Simulation summary

compound & symmetry & case & method & result & experiment \\
\hline
Al3 Ga1 Mg2 O8 & R-3m & substitutional germanium on the aluminum site, sublattice concentration 1/6 & r2SCAN meta-GGA & a-axis length 5.798 Å; c-axis lattice parameter 14.31 Å; mean distance between the dopant and its 6 nearest neighbours 2.051 Å; ΔV$_{atom}$/V$_{atom}$ 2.930 % & - \\
La1 Pd2 Sb2 & P4/nmm & - & r2SCAN meta-GGA & a-axis length 4.698 Å; c-axis lattice parameter 10.41 Å & a = 4.568, c = 10.266 Å (polycrystal) \\
Mo3 Se6 Te2 W1 & Pm & - & PBE+D3(BJ) & a-axis length 5.759 Å; b 3.332 Å; c-axis lattice parameter 13.09 Å; crystallographic density D$_{x}$ 7.934 g cm⁻³; mean distance to the closest neighbouring atom 2.562 Å; interaxial angle β in the conventional cell 90.03 degrees & - \\
Ge1 O8 Si1 Ti2 & Immm & substitutional niobium on the titanium site, sublattice concentration 1/6 & DFT (PBEsol) & a-axis length 5.699 Å; b 6.360 Å; c-axis lattice parameter 6.366 Å; mean distance between the dopant and its 6 nearest neighbours 1.972 Å; ΔV$_{atom}$/V$_{atom}$ 1.229 % & - \\
In2 N5 Sc2 Y1 & Imm2 & substitutional carbon on the nitrogen site (site 1 of 5), sublattice concentration 1/15 & r2SCAN meta-GGA & a-axis length 3.317 Å; b 4.678 Å; c-axis lattice parameter 16.34 Å; mean distance between the dopant and its 6 nearest neighbours 2.339 Å; ΔV$_{atom}$/V$_{atom}$ 0.905 % & - \\
N3 Nb3 P1 Ta1 & Pm & - & r2SCAN meta-GGA & a-axis length 5.299 Å; b 3.052 Å; c-axis lattice parameter 5.992 Å & - \\
Mo1 Te8 W3 & Pm & substitutional bismuth on the tellurium site (site 6 of 8), with 12.5% bismuth & PBE+D3(BJ) & a-axis length 6.281 Å; b 3.468 Å; c-axis lattice parameter 13.37 Å; mean distance between the dopant and its 3 nearest neighbours 2.853 Å; ΔV$_{atom}$/V$_{atom}$ -0.466 % & - \\
Cd1 S3 Zn2 & P3m1 & substitutional aluminum on the zinc site (site 2 of 4), sublattice concentration 1/12 & DFT (PBE) & a-axis length 3.972 Å; c-axis lattice parameter 19.66 Å; mean distance between the dopant and its 4 nearest neighbours 2.323 Å; ΔV$_{atom}$/V$_{atom}$ 1.292 % & - \\